{"formula": "SiSn", "sg": "F4̄3m", "xc": "MACE-MPA-0 (machine-learned potential)", "V/N [Å³/atom]": 27.3}
{"formula": "rock-salt VN", "sg": "Fm-3m", "xc": "MACE-MPA-0 (machine-learned potential)", "V/N [Å³/atom]": 8.4, "measured": "volume = 8.77 Å³/atom (diffraction)"}
{"formula": "indium(III) fluoride (InF₃)", "sg": "Pm3̄m", "xc": "vdW-DF2", "lowest zone-centre optic mode frequency (negative when imaginary) [1/cm]": 88.32}
{"formula": "BaCaSi₄", "sg": "P2/m", "case": "ε_[010] = -1%, uniaxial", "xc": "GGA-PBEsol", "average DOS within approximately ±0.2 eV of the Fermi level [states/eV per atom]": 0.192}
{"formula": "Cd₃B₂Si₃C₂", "sg": "P6̄m2", "xc": "SCAN", "average DOS within approximately ±0.2 eV of the Fermi level [states/eV per atom]": 0.227}
{"formula": "ScGaN2", "sg": "R-3m", "xc": "LDA", "calculated minimum direct band gap [eV]": 2.789}
{"formula": "Sn₂SiGe₇C₁₀", "sg": "C2", "case": "applied [100]–[001] shear of +2.25%", "xc": "PET-OMat-S+D3(BJ) (machine-learned potential)", "strain energy [meV per atom]": 3.613, "shear stress [GPa]": 3.949}
{"formula": "scandium orthoaluminate (ScAlO₃)", "sg": "Imma", "xc": "SevenNet-0 (machine-learned potential)", "lowest zone-centre optic mode frequency (negative when imaginary) [1/cm]": -88.31}
{"formula": "α-elemental gallium", "case": "ε_[010] = +0.8%, uniaxial", "xc": "GGA-PBEsol", "average DOS within approximately ±0.2 eV of the Fermi level [states/eV per atom]": 0.202, "strain energy [meV per atom]": 0.451, "uniaxial stress (tension positive) [GPa]": 0.912}
{"formula": "Ge₄SSeTe₂", "sg": "C2/m", "xc": "GGA-PBE", "V/N [Å³/atom]": 24.2}
{"formula": "tantalum mononitride (TaN)", "sg": "P6₃/mmc", "case": "(112̄0) biaxial strain, ε = -1%", "xc": "GGA-PBEsol", "average DOS within approximately ±0.2 eV of the Fermi level [states/eV per atom]": 0.167, "average v_F [10⁵ m/s]": 4.328}
{"formula": "CoO", "sg": "I-4m2", "xc": "PBEsol+U", "largest atomic spin magnetic moment [Bohr magnetons]": 2.548, "measured": "CoO (Fm-3m): ordered moment = 3.864 μB (for Co, 100 K, neutron powder diffraction)"}
{"formula": "awaruite (Ni₃Fe)", "case": "(110) biaxial strain, ε = +0.8%", "xc": "GGA-PBEsol", "V/N [Å³/atom]": 10.7, "measured": "unstrained Ni3Fe (Pm-3m): volume = 11.14 Å³/atom (diffraction)"}
{"formula": "Fe2CoNi", "sg": "P4/mmm", "xc": "GGA-PBEsol", "remark": "doubtful", "cell length c [Å]": 5.312}
{"formula": "vanadium(IV) oxide (VO₂)", "sg": "I4₁/a", "case": "fixed NbO₂ cell", "xc": "r²SCAN", "largest atomic spin magnetic moment [Bohr magnetons]": 0.840}
{"formula": "KMnSe₂", "sg": "R3m", "xc": "GGA-PBEsol", "remark": "not the ground state", "V/N [Å³/atom]": 23.4}